DFT results

| crystal | space group | case | method | remark | result | experimental value |
|---|---|---|---|---|---|---|
| TiPtRuNb | #99 | - | DFT (PBE) | doubtful: it includes the strain energy of another functional's geometry | enthalpy of formation -0.59 eV per atom | - |
| GeO2 | I41/amd | - | revPBE+D3(BJ) | - | total energy with respect to the rutile-type structure 87.28 meV per atom | - |
| titanium monoxide | #194 | - | DFT-LDA | - | DOS within ~0.2 eV of EF 0.406 states/eV per atom; average electron speed at the Fermi level 3.600 10⁵ m/s | - |
| zinc-blende ZnO | - | (111) in-plane biaxial strain of +3% | DFT (PBEsol) | - | V/N 12.2 Å³/atom | unstrained ZnO (P63mc): volume = 11.90 Å³/atom (298 K, diffraction) |